Computed values

With r²SCANh, we obtain for BiTh2ON (P3m1, #156) a volume per atom of 22 A^3/atom. Calculations on Na2O2·2H2O (C2/m, #12) with r²SCAN+rVV10 yield a volume per atom of 9 A^3/atom. Calculations on Cs2ZnBrF3 (Pnma, #62) with r²SCAN+rVV10 yield a volume per atom of 25 A^3/atom. With r2SCAN, we obtain for SrPd3Ge2 (Imma, #74) a volume per atom of 19 A^3/atom. With r2SCAN, we obtain for Hf3CoCu2Al3 (P-62m) a volume per atom of 16 A^3/atom. With r²SCAN+rVV10, we obtain for HfTiTe (P4/nmm, #129) a volume per atom of 23 A^3/atom. Calculations on Eu2PF2 (P-3m1) with PBE yield a volume per atom of 20 A^3/atom. With r2SCAN, we obtain for Pd2Be6B (Fm-3m, #225) a volume per atom of 10 A^3/atom. Calculations on cesium europium trichloride (Pm-3m, #221) with r2SCAN yield a volume per atom of 36 A^3/atom. Calculations on LaCo2AsN (Cmcm, #63) with r2SCAN yield a volume per atom of 15 A^3/atom. With r2SCAN, we obtain for LaPd3S4 (Pm-3n, #223) a volume per atom of 19 A^3/atom. Calculations on Li2MnVF6 (R3, #146) with r²SCAN+U yield a volume per atom of 11 A^3/atom. With HSEsol, we obtain for RbPbSb (P63mc, #186) a volume per atom of 39 A^3/atom. Calculations on caesium hydroxide (Cmc21, #36) with r²SCAN+rVV10 yield a volume per atom of 18 A^3/atom. With PBE, we obtain for TmIr2PtB (P4/mmm) a volume per atom of 15 A^3/atom. Calculations on trimagnesium diphosphide (P-3m1, #164) with r²SCAN+rVV10 yield a volume per atom of 19 A^3/atom. When Mg3P2 (Pn-3m) is measured, the volume is 20.75 Å³/atom (diffraction). Calculations on β-cristobalite aluminium orthophosphate with r2SCAN yield a volume per atom of 18 A^3/atom. Measurements on AlPO4 (P3121) find a volume of 12.86 Å³/atom (diffraction). With r2SCAN, we obtain for CsLiHgSe2 (I-4m2, #119) a volume per atom of 29 A^3/atom. With r2SCAN, we obtain for BaSrCe2O6 (R3, #146) a volume per atom of 18 A^3/atom. With r2SCAN, we obtain for ZrIrPtH7 (C2/m) a volume per atom of 10 A^3/atom. Calculations on Rb2ZnFe2S4 (P42/nnm) with r2SCAN yield a volume per atom of 24 A^3/atom. Calculations on CsMnSiO4 (R-3m, #166) with r²SCAN+U yield a volume per atom of 19 A^3/atom. With PBE, we obtain for CeFeSi2 (Cmcm, #63) a volume per atom of 17 A^3/atom. With HSEsol, we obtain for KLiCd3S4 (R3m, #160) a volume per atom of 23 A^3/atom.